DFT results

With DFT (r2SCAN), we obtain for HfNb3Ga2C2 [P3m1] an average volume per atom of 14.8 Å³ per atom. With r2SCAN+rVV10, we obtain for Sn2TeI2 [R-3m] an average volume per atom of 37.1 Å³ per atom. With DFT-PBEsol, we obtain for K4Ge2SiTe6 [P1] an average volume per atom of 34.2 Å³ per atom. Calculations on Sc6TlPbC2 [Fm-3m] with DFT (r2SCAN) yield an average volume per atom of 18.8 Å³ per atom. Calculations on HfS2 [Fd-3m] with DFT (r2SCAN) yield an average volume per atom of 23.1 Å³ per atom. Calculations on RbBO2 [Fd-3m] with DFT (r2SCAN) yield an average volume per atom of 10.7 Å³ per atom. In experiments on RbBO2 (R-3c), the volume is 16.12 Å³/atom (293 K, diffraction). With DFT (r2SCAN), we obtain for BiTaOF6 [Cmme] an average volume per atom of 15.4 Å³ per atom. Calculations on ZrTa2Tc2Os [P3m1] with DFT (r2SCAN) yield an average volume per atom of 16.4 Å³ per atom. With r2SCAN+rVV10, we obtain for CeHg2O2F4 [P-3m1] an average volume per atom of 13.8 Å³ per atom. Calculations on Ca5P3H [P63/mcm] with hybrid DFT (HSE06) yield an average volume per atom of 21.5 Å³ per atom. With r2SCAN+rVV10, we obtain for Ca3N2H4 [R-3m] an average volume per atom of 11.7 Å³ per atom. Calculations on Bi2TeS2 [R3m] with HSE06+D3 yield an average volume per atom of 27.4 Å³ per atom. Calculations on La2AcNpO8 [C2/c] with DFT (r2SCAN) yield an average volume per atom of 15.2 Å³ per atom. With r2SCAN+rVV10, we obtain for Ag2PdI6 [C2/m] an average volume per atom of 33.5 Å³ per atom. Calculations on Hf2Zr3Si5 [Cmcm] with DFT (r2SCAN) yield an average volume per atom of 17.3 Å³ per atom. Calculations on O3-NaCoO2 with r2SCAN+U yield an average volume per atom of 9.3 Å³ per atom. With DFT (r2SCAN), we obtain for NaPH2S4 [P21] an average volume per atom of 20.7 Å³ per atom. Calculations on Na3LuTiO5 [C2/m] with hybrid DFT (HSE06) yield an average volume per atom of 11.9 Å³ per atom. With r2SCAN+rVV10, we obtain for SrIrH7 [P21212] an average volume per atom of 9.5 Å³ per atom. With DFT (r2SCAN), we obtain for Na5Bi2H [C2/m] an average volume per atom of 26.5 Å³ per atom. Calculations on Li2CuAs [Cmcm] with r2SCAN+rVV10 yield an average volume per atom of 15.5 Å³ per atom. Calculations on NaNbO2F2 [Cmc21] (no spin) with r2SCAN+rVV10 yield an average volume per atom of 13.5 Å³ per atom. With r2SCAN+rVV10, we obtain for Na5Ba2O [P-3m1] an average volume per atom of 36.4 Å³ per atom. With r2SCAN+rVV10, we obtain for Sb8Te3 [R-3m] an average volume per atom of 31.6 Å³ per atom. Calculations on hexagonal antiperovskite LiBa3N with r2SCAN+rVV10 yield an average volume per atom of 40.0 Å³ per atom. Calculations on Ti2O3(C2O4) [P-1] with r2SCAN+D4 yield an average volume per atom of 11.0 Å³ per atom. With DFT (r2SCAN), we obtain for Pd2AuIn [I4/mmm] an average volume per atom of 16.7 Å³ per atom. Calculations on Zr2WO6F2 [Cmm2] with r2SCAN+rVV10 yield an average volume per atom of 13.1 Å³ per atom. With r2SCAN+rVV10, we obtain for Li2TaNbO6 [R3] an average volume per atom of 10.4 Å³ per atom. Calculations on spinel MgSc2Se4 [Fd-3m] with hybrid DFT (HSE06) yield an average volume per atom of 24.9 Å³ per atom. Calculations on Rb2CaMg(BO3)2 [P-3m1] with hybrid DFT (HSE06) yield an average volume per atom of 12.8 Å³ per atom. Calculations on KMoO3F [Pnma] with DFT-PBEsol yield an average volume per atom of 15.7 Å³ per atom.